formula  space group  case  theory  remark  result  experimental value
Ag8Sn  I4/mmm  (001) surface, 6.1 Å film  PET-OMat-S (machine-learned potential)  -  specific surface energy 0.8 J m-2  -
calcium iron iridium oxide Ca₂FeIrO₆  No. 12  -  r2SCAN  not the ground state  cell parameter a 9.369 Å; unit cell dimension b 5.450 Å; lattice constant c 5.497 Å  -
nickel(II) molybdate  No. 63  -  PBEsol  -  formation energy per atom -1.5 eV per atom  NiMoO4 (C2/m): formation enthalpy = -251.3 kcal/mol (298 K)
intermetallic RhSn₄  No. 68  -  r2SCAN  -  V/N 23 Å³/atom  -
niobium ruthenium germanide NbRuGe  No. 187  (112̄0) facet, t_film = 8.5 Å  PBEsol  -  specific surface energy 2.5 J m-2  -
cobalt nickel telluride CoNi₂Te₂  No. 72  (0 1 0) facet, t_film = 10.4 Å  PBEsol  -  specific surface energy 0.5 J m-2  -
cadmium zinc sulfide CdZn₄S₅  No. 44  (1 0 0) facet, t_film = 5.8 Å  HSEsol  -  computed bandgap 3.3 eV  CdZn4S5 (alloy, F-43m): band gap = 3.25 eV (film, 190 nm, optical absorption)
Sc₄AsSe₄  No. 87  -  HISS  -  N(E) within ~0.4 eV of EF 0.255 states/eV per atom  -
In4Ga2AlP7  R3m  neutral Al-on-Ga antisite (site 1 of 2), 42-atom cell, from the pure elements  LDA  doubtful: it includes the strain energy of another functional's geometry  E_form -0.5 eV  -
indium manganese fluoride InMnF₃  No. 40  (1 0 0) facet, t_film = 4.1 Å  PBEsol  not the ground state  magnetization M 1.0 Bohr magnetons per atom  -
intermetallic V₂Ni₁₃  No. 2  (1 0 0) facet, t_film = 8.5 Å  MEAM (force field)  -  specific surface energy 2.2 J m-2  -
SnGe₃C₂  No. 156  (112̄0) facet, t_film = 7.2 Å  r2SCAN  -  nearest-neighbor distance averaged over all atoms 1.966 Å; distance between the top and bottom atomic planes of the slab 6.707 Å; shortest interatomic distance d_min 1.852 Å  -